First-principles data

- tetragonal MgHg2Cd2Se5 (I-4m2): r2SCAN+rVV10 crystallographic density D_x 6.17 g/cm^3, decomposition energy (negative if stable) 19 meV atom⁻¹, atomisation energy per atom 2.61 eV atom⁻¹
- hexagonal ScZr3 (0001) surface (P63/mmc): the study of adsorption in BEEF-vdW (on RPBE's structures) BEEF-vdW ensemble uncertainty in the H adsorption energy 0.07 eV
- orthorhombic BaBr2 (Pnma): r²SCAN crystallographic density D_x 4.76 g/cm^3, decomposition energy (negative if stable) -832 meV atom⁻¹, atomisation energy per atom 4.11 eV atom⁻¹ [lab value: density = 4.79 g/cm³ (orthorhombic, 298 K), cohesive energy = 275.8 kcal/mol]
- tetragonal NdPt2Zn9 (101) surface (I41/amd): r²SCAN surface formation energy 1.29 J/m^2
- Ba3Hf2O7 (I4/mmm), neutral Hf vacancy, Hf-rich: r²SCAN E_f 16.06 eV
- hexagonal ZrNiAl (11-21) surface (P-62m): r²SCAN (remark: on the NiAl side of (11−21), next to Ni and Zr) r2SCAN energy of H2 fragments coadsorbed on neighboring sites -1.73 eV
- monoclinic BaZn(SeO3)2 (P21/c): r²SCAN weighted surface energy γ̄ (Wulff shape) 0.32 J/m^2, fractional area of the dominant set of symmetry-equivalent faces on the Wulff polyhedron 56 %, flatness of the minimum-surface-energy crystal shape 1.17, elongation of the Wulff polyhedron 1.71, sphericity of the equilibrium crystal shape 0.846, E_f of a 5 nm nanoparticle -1.542 eV atom⁻¹
- MnZr3S8 (R-3m): r2SCAN+rVV10 crystallographic density D_x 3.64 g/cm^3, decomposition energy (negative if stable) 83 meV atom⁻¹, atomisation energy per atom 5.31 eV atom⁻¹
- triclinic Cs3CaCu4(SO4)8 (P1): Slack's formula on r2SCAN+U's elastic constants κ_L (Slack, 300 K) 0.4 W/m·K
- tetragonal Ag2HgGeTe4 (110) surface (I-4): r²SCAN surface formation energy 0.30 J/m^2
- tetragonal La3SnO2 (I4/mmm): r²SCAN net magnetic moment μ 0.00 μB/atom
- triclinic AgFe2Mo3O12 (P-1): r2SCAN+U mean atomic volume 14.3 Å³ per atom
- orthorhombic strontium tellurate (Pbcn), neutral missing oxygen atom (v_O), at the O-rich extreme: r²SCAN E_f 2.21 eV
- trigonal GeSb4Te7 (P-3m1): HSE06+D3 mean atomic volume 29.4 Å³ per atom
- trigonal RaSi4O9 (02-21) surface (P321): r²SCAN (remark: perhaps lowered by a distortion) surface formation energy 1.31 J/m^2
- rhombohedral Cs4SrSn3Se9 (R3): r2SCAN+rVV10 net magnetic moment μ 0.00 μB/atom
- orthorhombic RbLaSiS4 (310) surface (Pnma): r²SCAN surface formation energy 0.29 J/m^2
- gamma-Bi2MoO6: r2SCAN+rVV10 calculated bandgap energy 2.30 eV [lab value: band gap = 2.54 eV (orthorhombic Aurivillius, powder, UV-vis diffuse reflectance)]
- orthorhombic Li4VS4 (Pnma): r2SCAN+rVV10 (remark: the magnetic order is undecided) max. atomic moment 0.89 μB, saturation magnetic polarisation J_s 0.07 T, magnitude of the spin polarization at the Fermi level 100 %, energy change from FM to the most stable non-FM ordering 0.0 meV per magnetic atom
- tetragonal Mg7NiO8 (P4/mmm), neutral missing oxygen atom (v_O): r2SCAN+U change in net magnetic moment per vacancy 0.00 μB
- orthorhombic YSn3 (Amm2): r²SCAN crystallographic density D_x 6.84 g/cm^3, decomposition energy (negative if stable) 118 meV atom⁻¹, atomisation energy per atom 3.84 eV atom⁻¹, electronic DOS g(E_F) 0.45 per eV per atom
- orthorhombic BaTa6O16 (Amm2), substitutional vanadium impurity at the tantalum site: r2SCAN, against HSE06's band edges donor ionisation energy (E_C − E_D) 3.32 eV, acceptor level above the VBM 1.92 eV, deepest defect level measured from the nearest band edge 1.78 eV
- Cs2(NO2)(NO3) (Ima2), (100) surface: r²SCAN surface formation energy 0.21 J/m^2
- cubic Ba2Sr2Au3 (I213), neutral missing strontium atom (v_Sr), at the Sr-rich extreme: r²SCAN E_f 1.62 eV